Calculated properties

simple cubic Ge in Pm-3m | PBE | mean atomic volume 19.9 Å^3/atom; vs observed: Ge (Fd-3m): volume = 22.64 Å³/atom (298 K, diffraction)
ZrSe2, sheet, on the lattice of VSe2 | r2SCAN | DOS within ~0.2 eV of E$_F$ 0.272 states/eV per atom